compound; symmetry; case; theory; remark; net magnetization [Bohr magnetons per atom]; experiment
LiMnAsO4; I-4; uniaxially strained by +1.6% along [001]; PBE+U; -; 0.71; -
Na3LiCr2O6; C2/m; -; r²SCAN; -; 0.33; -
Ni3TeO6; R3; -; GGA-PBEsol; not the ground state; 0.60; -
AgCo7O8; R-3m; -; GGA-PBE; -; 0.03; -
Rb2Fe3Ge5O14; P-1; -; r²SCAN; -; 0.17; -
Pb5ZrMn4O15; Pmm2; -; r²SCAN; -; 0.48; -
HgV2P4O14; P-1; -3% biaxial strain in the (010) plane, other dimensions held; r²SCAN; -; 0.19; -
HfZrTi2S8; Pmm2; -; GGA-PBEsol; -; 0.02; -
Li2CoCl4; Cmmm; +1.5% uniaxial strain along [010]; LDA (VWN)+U; -; 0.43; unstrained Li2CoCl4 (Cmmm): saturation moment per atom = 0.34 μB (powder, in a saturating field, 2.5 K, SQUID magnetisation at 70 kOe)
Fe4RhCo3; P4/mmm; -2.4% biaxial strain in the (001) plane; LDA; -; 2.09; -
CoNiCu; C2; -1.5% (010) biaxial strain; AM05; -; 0.71; -
NiPd; R-3m; at 3 GPa; LDA (VWN); -; 0.51; -
D022 CrNi3; -; at a pressure of 6 GPa; BLYP; -; 0.33; -
FeNiB; Fmmm; -; LDA; -; 0.68; -
CuNiO4; -; free-standing 2D crystal, +2% in-plane biaxial strain; PBE+U; -; 0.18; -
VBrCl; Cm; at a pressure of 1.5 GPa; LDA; -; 0.00; -